r2SCAN predicts that SrI₂ (strontium iodide) (Fm3̄m) has a volume of 43.3 Å³/atom. When SrI2 (Pbca) is measured, the volume is 41.45 Å³/atom (diffraction).

PET-OMAD-S (machine-learned potential) predicts that CuAgIn₂Te₄ (I4̄) has a volume of 31.4 Å³/atom.

PBEsol gives ordered Al₀.₅In₀.₅Se (I4/mcm) a volume of 23.8 Å³/atom.

PET-OMAD-S (machine-learned potential) predicts that Li₃Sb (lithium antimonide) (Fm3̄m) has a volume of 17.0 Å³/atom. Measurements on it find a volume of 17.64 Å³/atom (diffraction).

PBE gives BaCu₂Se₂ (I4/mmm) (under biaxial strain of -0.5% in the (001) plane) a volume of 21.9 Å³/atom. As measured, unstrained BaCu2Se2 (I4/mmm) has a volume of 21.52 Å³/atom (diffraction).

Stillinger-Weber (force field) predicts that HgCdSeTe (Pmm2) has a volume of 30.8 Å³/atom.

revPBE predicts that Nb2C (P-3m1) has a volume of 14.3 Å³/atom.

revPBE predicts that B1 sodium fluoride (under 1.5 GPa) has a volume of 13.3 Å³/atom. In the lab, NaF (Fm-3m) at ambient pressure shows a volume of 12.44 Å³/atom (303 K, diffraction).